Computed values

Formula; Symmetry; System; Functional; Result; experimental value
W2SnS6; P3m1; -1% biaxial strain in the (0001) plane; r2SCAN+D3(BJ); "unit cell dimension a 3.269 angstrom; c-axis length 18.53 angstrom; crystal density 6.571 g/cc; average distance from each atom to its closest neighbor 2.453 angstrom; minimum first-shell distance around Sn 2.503 angstrom; maximum first-shell bond length around tin 2.503 angstrom"; -
KGaSe2; I-42d; -; vdW-DF3-opt1; CBM effective mass 0.26 mₑ; -
Sc2RuCu; No. 225; -; PET-OMAD-S (machine-learned potential); "polycrystalline longitudinal sound velocity 5.157 km/s; transverse sound velocity v_t of the polycrystalline aggregate 2.529 km/s; elastic-constant Debye temperature T_D 334.8 K"; -
Ca2CoOsO6; No. 87; -; r2SCAN; wavenumber of the lowest-lying optical phonon at the Brillouin zone centre (negative if imaginary) -105.9 cm⁻¹; -
InB2NSb2; No. 156; -; PBEsol; E_f 0.2 eV/atom; -
Ni2Au3CuSn6; No. 162; -; MACE-MPA-0 (machine-learned potential); wavenumber of the lowest-lying optical phonon at the Brillouin zone centre (negative if imaginary) 48.77 cm⁻¹; -
WO3; Pbcn; -1% biaxial strain in the (001) plane; r2SCAN; theoretical lowest direct band-gap energy E_dir 2.000 eV; unstrained WO3 (P21/c): smallest direct gap = 3.5 eV (direct optical gap, photoelectrochemical)
CaLaFe4Ge4; No. 123; -; PBEsol; wavenumber of the lowest-lying optical phonon at the Brillouin zone centre (negative if imaginary) 86.35 cm⁻¹; -
antiperovskite La3InN; Pm-3m; +4.5% biaxial strain in the (001) plane, other dimensions held; SCAN; "average DOS within approximately ±0.2 eV of the Fermi level 0.462 states/eV per atom; ΔE vs. the undeformed cell 50.63 meV/atom; mean in-plane stress σ_∥ (positive = tensile) 6.240 GPa"; -
Ni13Co2; No. 12; -; PBEsol; E_f 0.0 eV/atom; -
Sc6SnGeSe4; No. 12; lattice fixed to that of Sc6SnGeS4; HSEsol; average DOS within approximately ±0.4 eV of the Fermi level 0.343 states/eV per atom; -
nitrogen; No. 194; +2% (0001) biaxial strain; DD-r2SCANH; theoretical lowest direct band-gap energy E_dir 14.70 eV; N2 (Pa-3): optical gap = 8.5 eV (film, 6 K, VUV absorption)
Ru6Al5Si; Cmmm; -; BLYP; average DOS within approximately ±0.4 eV of the Fermi level 0.654 states/eV per atom; -
C10H34N4Li2O22P4; No. 2; -; DD-r2SCANH; theoretical lowest direct band-gap energy E_dir 7.667 eV; -
PdNiCuSn; No. 47; -; PBEsol; E_f -0.3 eV/atom; -
AsP3; No. 160; -0.75% (0001) biaxial strain; HSE06+D3(BJ); theoretical E_gap 0.0 eV; -
Zn2HgSe3; No. 1; -; EV93; CBM effective mass 0.15 mₑ; -
EuCuSF; No. 129; -; r2SCAN+SOC; net magnetization 1.7 Bohr magnetons per atom; -
HgTeSe2; No. 12; -; sX-LDA; theoretical E_gap 0.4 eV; -
TaTi2Se4Te2; No. 156; +1% (0001) biaxial strain; r2SCAN+D3(BJ); "unit cell dimension a 3.586 angstrom; c-axis length 20.05 angstrom; crystal density 6.304 g/cc; average distance from each atom to its closest neighbor 2.658 angstrom; minimum first-shell distance around Ti 2.593 angstrom; maximum first-shell bond length around titanium 2.604 angstrom"; -
BaSrCdLaTe4; No. 10; -; PET-OMat-S (machine-learned potential); atomic volume 37 A^3/atom; -
Ta2MnPd9; P4/mmm; -; PBEsol; net magnetization 0.4 Bohr magnetons per atom; -
MnInGe; I4mm; -; SCAN+rVV10; net magnetization 1.1 Bohr magnetons per atom; -
LaRhPdSbAs; P4/nmm; -3% biaxial strain in the (001) plane; r2SCAN; "unit cell dimension a 4.386 angstrom; c-axis length 10.47 angstrom; crystal density 8.988 g/cc; average distance from each atom to its closest neighbor 2.693 angstrom; minimum first-shell distance around As 2.448 angstrom; maximum first-shell bond length around arsenic 2.448 angstrom"; -